Calculated properties

HSEsol predicts that Zn substituting for Ni in Hf3NiSi3 [C2/m] (1 in 6) (remark: doubtful: the average over energy may be far from the value at the Fermi level itself, and can even change the other way) has an electronic density of states near the Fermi level (within about 0.4 eV) of 0.317 states/eV per atom.
HSE06 hybrid DFT predicts that a neutral Ca vacancy in CaIrPtSi2 [P4/nmm] (30-atom cell, from the pure elements) (remark: doubtful: it includes the strain energy of another functional's geometry) has a defect formation enthalpy ΔH<sub>f</sub> of 3.7 eV.
HSE06 hybrid DFT gives bismuth incorporated on the selenium sublattice in MgZn<sub>5</sub>S<sub>5</sub>Se [#156] (1 out of 4) a computed energy gap between occupied and unoccupied states of 0.000 eV.
r2SCAN meta-GGA predicts that a neutral native sulfur interstitial in Na<sub>2</sub>Nb<sub>2</sub>Se<sub>3</sub>S [#156] (32-atom simulation cell) has a computed max. energy gap near E<sub>F</sub> of 0.583 eV and a computed energy gap between occupied and unoccupied states of 0.583 eV.
MS1 predicts that lead incorporated on the manganese sublattice in CsMnTe<sub>2</sub> [#2] (1 out of 8) (remark: doubtful: the moment doesn't fit the electron count, so bands are partly filled on this k-mesh) has a total spin moment m<sub>s</sub> of the cell of 4.333 μ_B and a highest spin moment of any atom of 4.034 μ_B.
DFT (PBEsol) gives Ti<sub>4</sub>Nb<sub>3</sub>Pd [#47] an electronic density of states near the Fermi level (within about 0.4 eV) of 1.402 states/eV per atom.
HSE06 hybrid DFT predicts that the (010) surface of HfAuN [Pmmn] (10.1 Å film) has a work function of 3.9 eV.
r2SCAN meta-GGA predicts that hafnium incorporated on the lanthanum sublattice in LaAl<sub>4</sub> [#71] (1 out of 5) (remark: doubtful: it includes the strain energy of another functional's geometry) has an energy of substitution of 2.8 eV.
DFT-LDA gives Bi<sub>6</sub>SeS<sub>5</sub>Te<sub>3</sub> [#8] (remark: doubtful: it includes the strain energy of another functional's geometry) an energy of mixing ΔE<sub>mix</sub> (reference states: Bi<sub>2</sub>Se<sub>2</sub>Te and Bi<sub>2</sub>S<sub>2</sub>Te, both in space group R-3m) of 0.254 meV per atom.
rVV10 predicts that phosphorus incorporated on the antimony sublattice (next to 3 Se and 3 Te) in Sb<sub>2</sub>Se<sub>2</sub>Te [#160] (1 out of 14) has a computed energy gap between occupied and unoccupied states of 0.188 eV.
HSE06 hybrid DFT predicts that the (100) surface of Ca2PtO4 [Pbam] (14.3 Å film) has a computed bandgap energy of 1.6 eV.
DFT (PBEsol) predicts that the (100) surface of NbMoN [P4/nmm] (6.1 Å film) has a work function of 3.8 eV.
r2SCAN meta-GGA predicts that the (11-20) surface plane of LaTlSSe [#160] (t<sub>film</sub> = 6.4 Å) has an IP of 4.3 eV.
BEEF-vdW gives cobalt incorporated on the aluminum sublattice in cubic AlN [#216] (x_Co = 3.7%) (remark: doubtful) a computed max. energy gap near E<sub>F</sub> of 1.248 eV. Measurements on undoped AlN (zincblende, F-43m) find a band gap of 5.34 eV.
r2SCAN meta-GGA predicts that the (110) surface plane of V<sub>2</sub>Al<sub>3</sub> [#83] (t<sub>film</sub> = 8.5 Å) has a surface formation energy of 2.3 J/m^2.
DFT-LDA predicts that the (100) surface plane of HfCoAs [#62] (t<sub>film</sub> = 9.6 Å) has an electronic density of states near the Fermi level (within about 0.2 eV) of 0.670 states/eV per atom.
HISS gives the (100) surface plane of In<sub>4</sub>GeS<sub>3</sub> [#59] (t<sub>film</sub> = 8.3 Å) a computed bandgap energy of 0.0 eV.
r2SCAN meta-GGA gives V2ZnN [P63/mmc] an enthalpy of formation of -0.8 eV per atom.
r2SCAN meta-GGA gives the (101) surface plane of ScV<sub>2</sub> [#139] (t<sub>film</sub> = 9.0 Å) a surface formation energy of 2.0 J/m^2.
PBE0@PBE gives N substituting for O (4-fold site) in In6WO12 [R-3] (8.33% N) a computed max. energy gap near E<sub>F</sub> of 2.831 eV, a computed energy gap between occupied and unoccupied states of 2.831 eV and a total spin moment m<sub>s</sub> of the cell of 1 μ_B.
HSE06 hybrid DFT predicts that a neutral interstitial hydrogen atom in Al<sub>7</sub>As<sub>4</sub>Sb<sub>3</sub> [#44] (70-atom simulation cell) has a computed max. energy gap near E<sub>F</sub> of 1.402 eV and a computed energy gap between occupied and unoccupied states of 0.000 eV. Measurements on Al7As4Sb3 (alloy, F-43m) find a band gap of 1.64 eV (film, photocurrent spectrum).
DFT-LDA predicts that cadmium incorporated on the sodium sublattice in Rb<sub>2</sub>NaAsF<sub>6</sub> [#225] (1 out of 4) has a computed max. energy gap near E<sub>F</sub> of 2.496 eV and a computed energy gap between occupied and unoccupied states of 0.000 eV.
HSE06 hybrid DFT gives Cd substituting for Sn (site 2 of 3) in Mg4Pd2Sn5 [P2/m] (1 in 15) (remark: doubtful) an energy of substitution of -0.2 eV.
r2SCAN meta-GGA gives LaMnFeSi2 [I-4m2] (remark: doubtful) an electronic density of states near the Fermi level (within about 0.4 eV) of 0.703 states/eV per atom.